Computed values

## V3Si4Ge2 (C2)
PET-MAD-S 1.6 (machine-learned potential) results
bulk modulus K: 164 GPa

## K2MnI5(100) slab (I4mm), 8.3-Å-thick slab
HISS results
highest spin moment of any atom: 4.432 μB

## MgZn3Te4 (Amm2), Cu substituting for Zn (site 2 of 2), 1 in 12
rMS-RPBEl results
calculated widest band gap in the vicinity of the Fermi level: 1.378 eV
calculated occupied-unoccupied gap: 0.000 eV
experimental value: undoped MgZn3Te4 (alloy, F-43m): band gap = 2.4 eV (UV-vis-NIR transmittance)

## MgHg3ZnTe5 (Cm)
HSE results
calculated widest band gap in the vicinity of the Fermi level: 0.582 eV
calculated occupied-unoccupied gap: 0.582 eV

## Pd2GeO6 (C2/m)
r²SCAN+D3(BJ)-ATM results
mean atomic volume: 11.4 Å³/atom

## Au4In3Sb (Pmm2)
r²SCAN+D3(BJ)-ATM results
mean atomic volume: 21.2 Å³/atom

## Mg6Y2Zr (P6/mmm)
v2-sregTM results
electronic density of states near the Fermi level (within about 0.2 eV): 0.945 states/eV per atom

## Ba4Sr4Ca5(100) slab (I4/m), 14.8-Å-thick slab
HSE results
electronic density of states near the Fermi level (within about 0.2 eV): 1.136 states/eV per atom

## PdHF6 (C2/m), neutral Pd self-interstitial, 32-atom simulation cell
r²SCAN-L results
electronic density of states near the Fermi level (within about 0.4 eV): 0.425 states/eV per atom

## Co3GaAl3 (R-3m)
GGA-PBEsol results
unit-cell edge length a: 7.945 Å
c-axis length: 4.881 Å

## In4AlP2Sb3(010) slab (Imm2), 4.4-Å-thick slab
HSE results
mean nearest-neighbour (NN) spacing: 2.599 Å
geometric slab thickness excluding atomic radii: 4.900 Å
shortest interatomic distance: 2.421 Å

## PdNi2Si2 (P4/mbm), neutral antisite Pd on the Ni sublattice, 30-atom simulation cell
LDA results
electronic density of states near the Fermi level (within about 0.4 eV): 0.181 states/eV per atom

## LaIr3Pt2 (P6/mmm), neutral La monovacancy, supercell size: 36 atoms, reference: pure elements
rev-vdW-DF2 results
remark: doubtful: it includes the strain energy of another functional's geometry
E_f: 6.89 eV

## In4GaAs3Sb2 (R3m), (11-20) surface, 4.4 Å film
HSE results
valence band maximum below the vacuum level: 5.41 eV

## Ga9NAs8 (P31m), neutral As monovacancy (site 1 of 3), supercell size: 36 atoms, reference: pure elements
optPBE-vdW results
remark: doubtful: it includes the strain energy of another functional's geometry
E_f: 2.18 eV

## K2AgAuS2(010) slab (C2/m), 9.5-Å-thick slab
HSE03 results
calculated bandgap energy: 2.75 eV

## MgCd2Zn2O5 (I-4m2), Cu replacing Zn, 1 in every 10 substituted
GGA-PBEsol results
substitution energy E_sub: 2.52 eV

## ScCo (Pm-3m)
WC results
highest spin moment of any atom: 0.199 μB

## LaIn, slab model of the (110) surface, around 14 angstroms thick, outermost indium swapped out for cadmium
HSE results
calculated bandgap energy: 0.00 eV

## cubic WO3, Cd replacing W, 1 in every 8 substituted
GGA-PBEsol results
substitution energy E_sub: 11.98 eV

## La2S3 (R-3c)
PET-MAD-S 1.6 (machine-learned potential) results
isotropic shear modulus μ (Hill approximation): 18.28 GPa
E_Hill: 49.26 GPa
elastic stiffness constant C11: 89.66 GPa
elastic stiffness constant C12: 52.52 GPa
elastic stiffness constant C13: 39.74 GPa
elastic stiffness constant C33: 59.39 GPa

## NiPd3Au2Zn2 (Fmmm)
GGA-PBEsol results
mean atomic volume: 14.4 Å³/atom

## LaNiGeN (P4/nmm), (100) surface, 5.7 Å film
HSE results
electronic density of states near the Fermi level (within about 0.2 eV): 0.315 states/eV per atom

## Tl2ZnF4(001) slab (I4/mmm), 6.9-Å-thick slab
GGA-PBEsol results
surface energy γ: 0.09 J/m2